Computed values

| crystal | space group | system | theory | remark | result | observed |
|---|---|---|---|---|---|---|
| trigonal SnGeSi2O8 | P3 | pressurized to 4 GPa | r²SCAN | doubtful | harmonic average of the effective mass of holes over crystal directions 1.531 m₀ | - |
| WNi | P4/mmm | +1.6% biaxial strain in the (001) plane | GGA-PBEsol | without LO-TO splitting | maximum zone-center phonon frequency (no LO-TO splitting) 212 cm^-1 | - |
| theta-TaN | P-6m2 | - | LDA+SOC | - | N(E) within ~0.2 eV of EF 0.028 states/eV per atom | - |
| LaAlO3 | I4/mcm | - | optB88-vdW | - | mean atomic volume 11 Å³/atom | LaAlO3 (Pm-3m): volume 11.11 Å³/atom (diffraction) |
| trigonal Ru2Rh3Co3 intermetallic | P3m1 | +1% isotropic strain within the (0001) plane | GGA-PBEsol | - | a 2.661 Å; unit-cell parameter c 16.56 Å; ρ 11.24 g/cm3; average nearest-neighbor distance 2.554 Å; shortest Co–neighbor distance in the first coordination shell 2.527 Å; maximum distance from Co to its first-shell neighbors 2.661 Å | - |
| BiSbTe3 | - | sheet, in-plane εxx = εyy = +3.2% | r2SCAN+rVV10 | - | E_vac − E_VBM 5.4 eV | - |
| chalcopyrite CuGaTe2 | - | -0.8% isotropic strain within the (001) plane | PET-OMAD-S (machine-learned potential) | without LO-TO splitting | maximum zone-center phonon frequency (no LO-TO splitting) 204 cm^-1 | - |
| cubic double perovskite Ba2YNbO6 | - | +1.5% isotropic strain within the (001) plane | GGA-PBE | doubtful | effective mass of electrons 0.71 m₀ | - |
| RuMnO4 | Pmmm | - | GGA-PBEsol | - | mean atomic volume 10 Å³/atom | - |
| trigonal ordered Hg0.5Zn0.5Se | P3m1 | ε_[0001] = +2%, uniaxial | SevenNet-l3i5 (machine-learned potential) | - | frequency of the lowest Γ-point optical mode (negative values denote imaginary frequencies) 34.98 cm^-1 | - |
| rhombohedral CdZn6Se3Te4 | R3m | +3% isotropic strain within the (0001) plane | PET-MAD-S 1.6 (machine-learned potential) | - | strain energy 14.29 meV/atom; ⟨σ∥⟩ (tension positive) 2.722 GPa | - |
| GeS | - | sheet | HSE | - | E_vac − E_CBM 3.1 eV | - |
| orthorhombic TaNbCN | Imm2 | - | GGA-PBE | - | mean atomic volume 11 Å³/atom | - |
| trigonal Pb4C3Ge | P3m1 | - | rev-vdW-DF2 | - | mean atomic volume 22 Å³/atom | - |
| orthorhombic ordered Ge0.125Si0.875 | Amm2 | pressurized to 6 GPa | GGA-PBEsol | without LO-TO splitting | maximum zone-center phonon frequency (no LO-TO splitting) 532 cm^-1 | - |
| rhombohedral CoCu3 intermetallic | R-3m | (11-20) plane strained biaxially by -4.5%, remaining dimensions unchanged | GGA-PBEsol | - | average nearest-neighbor distance 2.400 Å; shortest Cu–neighbor distance in the first coordination shell 2.398 Å; maximum distance from Cu to its first-shell neighbors 2.489 Å | - |
| PtSeTe | P3m1 | - | PBE+D3(BJ) | - | a 3.925 Å; unit-cell parameter c 4.890 Å; ρ 10.23 g/cm3; average nearest-neighbor distance 2.611 Å | - |
| bcc Fe | Im-3m | - | GGA-PBEsol | - | ρ 8.471 g/cm3; average nearest-neighbor distance 2.423 Å; a 2.798 Å; mean distance between the iron site and the 8 closest atoms 2.423 Å | density 7.86 g/cm³ (α (bcc)), a = 2.86 Å |
| beta-AgBiSe2 | - | - | GGA-PBEsol | - | mean atomic volume 24 Å³/atom | volume 24.77 Å³/atom (diffraction) |
| Ba2TiPbO6 | Amm2 | +6.75% shear strain between [001] and [010] | MACE-MPA-0 (machine-learned potential) | - | strain energy 7.082 meV/atom; τ 1.998 GPa | - |
| rhombohedral Na2Cr3BiO8 (sodium chromium bismuth oxide) | R-3m | - | PBE+U | - | max. atomic spin moment ms 2.940 Bohr magnetons | - |
| cubic SrMgFeH6 (strontium magnesium iron hydride) | F-43m | - | MACE-MPA-0+D3(BJ) (machine-learned potential) | - | formation enthalpy -0.5 eV per atom | - |
| orthorhombic BaSnZr2O6 (barium tin zirconium oxide) | Pmm2 | - | MACE-MPA-0 (machine-learned potential) | - | incompressibility 132 GPa | - |
| monoclinic TaVSe5 (tantalum vanadium selenide) | Pm | - | GLLB-SC | - | effective mass of electrons 1.66 m₀ | - |
| rhombohedral ordered HgSe0.25Te0.75 | R3m | ε_[0001] = -0.5%, uniaxial | Stillinger-Weber (force field) | - | mean atomic volume 32 Å³/atom | - |
| orthorhombic ZrHf2MoSi8 (zirconium hafnium molybdenum silicide) | C222 | lattice parameters set to ZrTi2MoSi8 values | WC | - | N(E) within ~0.4 eV of EF 0.279 states/eV per atom | - |
| rhombohedral B4AlNP4 | R3m | - | PBEsol+D3(BJ) | - | computed minimum direct energy gap 1.875 eV | - |
| MgInAlO4 | R3m | - | GGA-PBEsol | - | formation enthalpy -2.4 eV per atom | - |
| Al4AsP3 | P-43m | - | MACE-MPA-0 (machine-learned potential) | - | mean atomic volume 21 Å³/atom | - |
| monoclinic ordered Ta1.6Nb0.4Si | C2/m | - | r2SCAN+rVV10 | - | formation enthalpy 0.0 eV per atom | - |
| γ-Ni2SiO4 | - | magnetic moments reversed on every other (001) plane | GGA-PBE | - | ρ 5.188 g/cm3; average nearest-neighbor distance 1.790 Å | Ni2SiO4 (spinel, Fd-3m): density 5.351 g/cm³ (single crystal, 298 K) |
| trigonal ordered ZnS0.5Se0.5 | P3m1 | -3% isotropic strain within the (0001) plane | PBE0 | - | computed minimum direct energy gap 2.947 eV | - |